Simulation summary

Q: What does PBEsol give for SrBaO2 in P-6m2, No. 187 (+1% uniaxial strain along [11-20])?
A: The ε_s is 19.

Task: estimate the BEEF-vdW result for ZnCo6Mn5 in Cmmm, No. 65 (remark: doubtful: it includes the strain energy of another functional's geometry).
Answer: heat of formation 0.0 eV atom⁻¹

Q: What does PBEsol give for AuIr3 in I4/mmm, No. 139 (remark: doubtful)?
A: The mean carrier speed at the Fermi energy is 3.920 10⁵ m/s.

Q: What does HSEsol give for HgCs2Se2 in C2/m, No. 12 (+1.2% biaxial strain in the (001) plane)?
A: The calculated smallest direct gap is 2.511 eV.
In the lab, HgCs2Se2 (Pbam) shows an optical gap of 3.0 eV (at an unstated temperature, by diffuse reflectance, on a powder).

Q: What does HSE06 give for Mn2AgSbTe4 in I-42m, No. 121 (on the lattice of AgCu2SbTe4) (remark: doubtful)?
A: The calculated band gap is 0.3 eV.

Q: What does HSE06 give for Mo2W6Nb3 in C2/m, No. 12 (on the lattice of V3W6Mo2)?
A: The calculated band gap is 0.0 eV.

Task: estimate the SCAN result for Nb2CaLi2O7 in I4/mmm, No. 139.
Answer: harmonic mean of the directional hole effective masses 1.770 m₀

Q: What does N12 give for RhTa in Pmma, No. 51?
A: The heat of formation is -0.4 eV atom⁻¹.

Q: What does HSE06+BSE give for KO in Cmce (+1.5% uniaxial strain along [100], other dimensions held)?
A: The binding energy of the first direct exciton is 2.553 eV and the photon energy of the first optically allowed exciton resonance is 3.092 eV.

Q: What does LDA give for BaSrScBiO6 in R3 (remark: doubtful: it includes the strain energy of another functional's geometry)?
A: The heat of formation is -2.8 eV atom⁻¹.

Task: estimate the PBEsol result for CdIn2Te2 in P21/m, No. 11.
Answer: avg. NN distance at the Cd site (5 neighbors) 2.907 Å

Q: What does r2SCAN give for La2WO6 in Pmn21 (-2.25% biaxial strain in the (001) plane, other dimensions held) (remark: doubtful)?
A: The harmonic mean of the directional hole effective masses is 2.439 m₀.